Calculated properties

Q: What does HSE06 give for NbRuSi (space group P6̄2m, #189)?
A: The computed band gap is 0.00 eV.
In the lab, NbRuSi (TiFeSi type, oI36, Ima2) shows a band gap of 0 eV (a metal, no gap).

Task: estimate the HSE06 result for PdCo3SiGe3 (space group Cm).
Answer: computed band gap 0.00 eV

Task: estimate the HSE06 result for BaEuIrZn₆ (space group P3m1, #156) (lattice parameters set to BaCaIrZn₆ values).
Answer: computed band gap 0.00 eV

Q: What does PBEsol give for WNiP (space group P6̄2m, #189) (under uniaxial strain of -2.4% in the [0001] direction)?
A: The computed band gap is 0.00 eV.

Q: What does rVV10 give for C2N2S (space group Pbca) (+2% biaxial strain in the (100) plane)?
A: The computed band gap is 3.53 eV.

Q: What does LDA give for WC-type ruthenium monoboride (at 3 gigapascals)?
A: The computed band gap is 0.00 eV.

Q: What does r²SCAN give for CrCo₂ (space group Pnma, #62) (lattice parameters set to CrRh₂ values)?
A: The computed band gap is 0.00 eV.

Task: estimate the HSE06@PBE result for chalcopyrite MgSiN2 (space group I-42d) (+2.4% biaxial strain in the (001) plane).
Answer: computed band gap 4.91 eV
As measured, unstrained MgSiN2 (Pna21) has a band gap of 5.6 eV (X-ray emission and absorption).

Task: estimate the LDA result for CI4 (space group I-42m) (+0.8% uniaxial strain along [110]).
Answer: computed band gap 0.49 eV

Q: What does PBEsol give for tantalum phosphide (space group I4₁md, #109)?
A: The computed band gap is 0.00 eV.
When it is measured, the band gap is 0 eV (metallic, no gap).

Q: What does HSE06+D3(BJ) give for C₄H₁₀Se (space group P2₁, #4) (at 1 gigapascals)?
A: The computed band gap is 4.61 eV.

Q: What does PBEsol give for Zr₄HfAlN₆ (space group C2/m, #12)?
A: The computed band gap is 0.00 eV.

Q: What does rev-vdW-DF2 give for arsenic monosulfide (space group C2/c, #15) (at 3 gigapascals)?
A: The computed band gap is 0.95 eV.
When AsS (α-realgar, P21/c) at ambient pressure is measured, the band gap is 2.4 eV.

Q: What does HSE06+D3 give for ordered InTe₀.₅Se₀.₅ (space group P3m1, #156)?
A: The computed band gap is 0.93 eV.

Q: What does r2SCAN+D3(BJ) give for osmium tetrachloride (space group Cmmm, #65)?
A: The computed band gap is 0.98 eV.

Task: estimate the OFR2 result for Zr₄RuSi₄ (space group C2/m, #12).
Answer: computed band gap 0.00 eV